{"formula": "anti-NiAs-type niobium(III) nitride", "case": "under +2.25% shear between [0001] and [1-100]", "observed": "unstrained NbN (δ, cubic, Fm-3m): band gap = 0 eV (a metal, no gap)", "xc": "HSE06", "theoretical VBM–CBM gap [eV]": 0.0}
{"formula": "Au6AgAl2", "sg": "Fmmm", "xc": "HSE12s", "theoretical VBM–CBM gap [eV]": 0.0}
{"formula": "Li2HPS4", "sg": "P1", "case": "-1% uniaxial strain along [100]", "xc": "HSE06", "theoretical VBM–CBM gap [eV]": 3.7}
{"formula": "scandium(III) nitride", "sg": "P-6m2", "observed": "ScN (rock salt, Fm-3m): band gap = 1.2 eV (ARPES)", "xc": "OFR2", "theoretical VBM–CBM gap [eV]": 0.0}
{"formula": "SrCo6As2", "sg": "P4/mmm", "xc": "PBEsol", "theoretical VBM–CBM gap [eV]": 0.0}
{"formula": "MnCo2InN", "sg": "P4/mmm", "case": "under uniaxial strain of -1.6% in the [001] direction", "xc": "r2SCAN", "theoretical VBM–CBM gap [eV]": 0.0}
{"formula": "BaSrH2Br4", "sg": "Pm", "xc": "HSE06", "theoretical VBM–CBM gap [eV]": 6.0}
{"formula": "ordered PbS0.5Te0.5", "sg": "R3m", "xc": "HSE06", "theoretical VBM–CBM gap [eV]": 1.0}
{"formula": "inverse Heusler Mn2CoGe", "sg": "F-43m", "xc": "WC", "theoretical VBM–CBM gap [eV]": 0.0}
{"formula": "silicon tetrahydride", "sg": "C2/c", "case": "at 2 GPa", "xc": "r²SCAN+D3(BJ)", "theoretical VBM–CBM gap [eV]": 5.5}
{"formula": "C2F6Hg2O6S2", "sg": "P-1", "case": "at 3 GPa", "xc": "mBJ", "theoretical VBM–CBM gap [eV]": 4.5}
{"formula": "UPSe", "sg": "P4/nmm", "xc": "HSE06", "theoretical VBM–CBM gap [eV]": 0.0}
{"formula": "BaMoS4", "sg": "I41/a", "case": "+2.4% (001) biaxial strain", "xc": "vdW-DF3-opt1", "theoretical VBM–CBM gap [eV]": 1.1}
{"formula": "La3Pt3InGaSn", "sg": "Pm", "case": "-1.5% (100) biaxial strain", "xc": "r2SCAN", "theoretical VBM–CBM gap [eV]": 0.0}
{"formula": "GaAl4N2P3", "sg": "I-4m2", "xc": "PBE0", "theoretical VBM–CBM gap [eV]": 1.3}
{"formula": "PuPt5", "sg": "R3m", "xc": "MGGAC", "theoretical VBM–CBM gap [eV]": 0.0}